DFT results

W2Pt in I4/mcm, No. 140 by r²SCAN (remark: without LO-TO splitting) → top optical phonon 279 cm⁻¹
PbC2O4 in C2/c, No. 15, on the lattice of SnC2O4 by rVV10 (remark: without LO-TO splitting) → top optical phonon 1529 cm⁻¹
CaWO4 in P2/c by r2SCAN+D3(BJ)-ATM (remark: without LO-TO splitting) → top optical phonon 915 cm⁻¹ [observed: CaWO4 (I41/a): highest zone-centre phonon = 911 cm⁻¹ (room-temperature Raman scattering)]
AgTlSe2 in R-3m, No. 166 by r²SCAN (remark: without LO-TO splitting) → top optical phonon 116 cm⁻¹